A 2D form of V$_{2}$O$_{2}$ClBr (biaxially strained in plane by +2.4%) was studied in PBE, where its net spin moment equals 0.67 μB per atom. tetrairon nitride (Fe$_{4}$N) (Pm-3m, No. 221) (+0.5% axial strain in the [001] direction) was studied in PBEsol (remark: doubtful), where its ⟨d$_{NN}$⟩ equals 2.003 Å, its minimum first-shell distance around Fe equals 1.847 Å and its longest center-to-vertex distance in the Fe coordination polyhedron equals 2.621 Å. LaCu$_{2}$ (P6/mmm, No. 191) was studied in PBEsol, where its atomic volume equals 19.8 Å³/atom. In experiments on LaCu2 (P6/mmm), the volume is 20.76 Å³/atom (diffraction). Within PBEsol, NaMoO2 (R-3m) (+1.5% biaxial strain in the (11-20) plane) is found to have a unit-cell edge length c of 17.97 Å, a crystallographic density D$_{x}$ of 6.022 g/cm3, a ⟨d$_{NN}$⟩ of 2.168 Å, a minimum first-shell distance around O of 2.123 Å, a longest center-to-vertex distance in the O coordination polyhedron of 2.335 Å and a strain along the (11-20) plane normal of -0.801 %. Measurements on unstrained NaMoO2 (α-NaFeO2 type, R-3m) find a = 2.92, c = 17.12 Å. Cd2ZnCl6 (P-3m1) was studied in PET-MAD-S 1.6+D3(BJ) (machine-learned potential) (remark: without LO-TO splitting), where its ω$_{max}$(Γ) equals 259 cm-1. B2 LuAu (Pm-3m, No. 221) was studied in PBEsol, where its ΔE$_{f}$ equals -0.86 eV atom⁻¹. sodalite-type magnesium oxide was studied in PBE, where its total energy with respect to the NaCl-type structure equals 132.3 meV/atom. ZrSi$_{5}$N$_{8}$ (I-4, No. 82) (biaxially strained by -1.5% in the (001) plane) was studied in GFN1-xTB (tight binding), where its atomic volume equals 10.9 Å³/atom. Within HSE06@PBE, monoclinic hafnium oxide (+1% axial strain in the [010] direction) is found to have a computed minimum vertical band gap of 5.905 eV. Measurements on unstrained HfO2 (monoclinic, P21/c) find a smallest direct gap of 5.61 eV (powder, 300 K, diffuse reflectance). Within WC, lead zirconate (PbZrO$_{3}$) (P4mm, No. 99) (at the lattice parameters of PbTiO$_{3}$) (remark: without LO-TO splitting) is found to have an ω$_{max}$(Γ) of 774 cm-1. SiO2 (P6222) (-1% biaxial strain in the (11-20) plane) was studied in r²SCAN, where its strain along the (11-20) plane normal equals 1.041 %. ZnSnO$_{2}$ (P4mm, No. 99) was studied in r2SCAN+rVV10, where its m$_{e}$* equals 0.51 mₑ. AuCuSnBi (P3m1) was studied in PBE, where its elastic stiffness coefficient c$_{13}$ equals 53.35 GPa, its elastic stiffness coefficient c$_{33}$ equals 125.1 GPa, its elastic stiffness coefficient c$_{44}$ equals 26.97 GPa, its ν$_{VRH}$ equals 0.361, its longitudinal wave velocity of the polycrystalline aggregate equals 3.135 km s⁻¹ and its polycrystalline transverse sound velocity equals 1.462 km s⁻¹. Within PBE, NbFeSi (Pnma, No. 62) is found to have a max. atomic spin moment m$_{s}$ of 0.000 μ_B. Within rev-vdW-DF2, WMo$_{3}$Se$_{4}$Te$_{4}$ (P-6m2, No. 187) (biaxially strained by +2% in the (0001) plane) is found to have a strain along the (0001) plane normal of -1.102 %. CdGe$_{3}$Cu$_{2}$O$_{6}$ (P4mm, No. 99) was studied in r²SCAN (remark: doubtful: it includes the strain energy of another functional's geometry), where its ΔE$_{f}$ equals -0.83 eV atom⁻¹.